DFT results

ordered Ge1.5Si1.5N4 (space group R3, #146), (0001) biaxial strain, ε = +0.5%
functional: PBE
remark: doubtful
hole conductivity effective mass (directional harmonic mean): 1.453 m0

TiF2Br2 (space group Cmmm, #65), +1.6% biaxial (010) strain at constant perpendicular cell length
functional: MACE-MPA-0+D3(BJ) (machine-learned potential)
remark: without LO-TO splitting
highest phonon wavenumber at q = 0 (without LO–TO splitting): 347 cm-1

LiAgF2 (space group R-3m, #166), under uniaxial strain of -3% in the [1-100] direction, other dimensions fixed
functional: PBE
mean NN distance: 2.028 angstrom
shortest F–neighbor distance in the first coordination shell: 2.012 angstrom
maximum first-shell F–neighbour separation r_max: 2.076 angstrom

Pb3C2Ge (space group Imm2, #44)
functional: MACE-MPA-0 (machine-learned potential)
shear modulus (VRH average): 25.60 GPa
VRH-averaged elastic modulus E: 67.22 GPa
Poisson's ratio νH in the Hill approximation: 0.313
longitudinal wave velocity of the polycrystalline aggregate: 3.250 km/s
shear sound speed (polycrystalline): 1.695 km/s
Debye temperature (elastic): 200.6 K

nichromite (NiCr2O4)
functional: SevenNet-0 (machine-learned potential)
atomic volume: 11 A^3/atom
experimental value: volume = 10.24 Å³/atom (302 K, diffraction)

CdSn2GeO4 (space group Cm, #8)
functional: rev-vdW-DF2
atomic volume: 18 A^3/atom

CrCl3, freestanding sheet
functional: LDA
ionization potential: 6.6 eV

SiC (space group Cm, #8)
functional: PBEsol
C-site bond length averaged over the 4 nearest neighbours: 1.798 angstrom

LiAgIn2Se4 (space group I-4)
functional: r2SCAN+D3(BJ)
average electron effective mass: 0.16 m0

Al4P2AsSb (space group Pmm2, #25), (010) biaxial strain, ε = -3%
functional: LDA
strain energy: 20.37 meV atom⁻¹
average in-plane stress (tensile positive): -4.862 GPa

defect pyrochlore RbNiCrF6 (space group Imma, #74)
functional: PBE+U
net spin moment: 0.0 μB per atom

FeCoCu (space group P3m1, #156), in the FeCoPt lattice
functional: WC
net spin moment: 1.4 μB per atom

Y3GaAl4O12 (space group R3, #146)
functional: PBEsol
average electron effective mass: 0.50 m0

ordered MoTe0.75S1.25 (space group Cm, #8), (100) biaxial strain, ε = -1%
functional: PBE+D3(BJ)
average electron effective mass: 0.56 m0

HfTiSe2Te2, sheet
functional: PBE
remark: doubtful
WF: 4.8 eV

Sr2HfTiO6 (space group P4/mmm), at 10 GPa
functional: PBE
atomic volume: 13 A^3/atom

BaSrNiAsO6 (space group F-43m)
functional: PBEsol
remark: doubtful
average DOS within approximately ±0.2 eV of the Fermi level: 0.374 states/eV per atom

ScBN2 (space group Pna2_1, #33), P = 5 GPa
functional: PBEsol
calculated band-gap energy: 1.8 eV

Sr4Hf3O10 (space group I4/mmm, #139)
functional: r2SCAN
hole conductivity effective mass (directional harmonic mean): 1.429 m0

ordered Cd0.5Zn0.5Te (space group R3m, #160), (0001) biaxial strain, ε = -2.4%
functional: PET-OMat-S (machine-learned potential)
remark: without LO-TO splitting
highest phonon wavenumber at q = 0 (without LO–TO splitting): 169 cm-1

HfSnSi2O8 (space group Pmmm, #47)
functional: PBE
average electron effective mass: 0.34 m0

Sn2GeSi3N8 (space group Pm, #6), (001) biaxial strain, ε = +1.5%
functional: HSE06@PBE
calculated Eg^dir: 3.297 eV

WMoSe4 (space group P-6m2), -3.6% biaxial strain in the (0001) plane
functional: LDA
calculated Eg^dir: 1.421 eV
experimental value: unstrained WMoSe4 (alloy, P63/mmc): smallest direct gap = 1.6 eV (80 K, reflectance)

BiAlPAs (space group Pmm2, #25), P = 0.5 GPa
functional: PBEsol
remark: doubtful
average DOS within approximately ±0.2 eV of the Fermi level: 0.188 states/eV per atom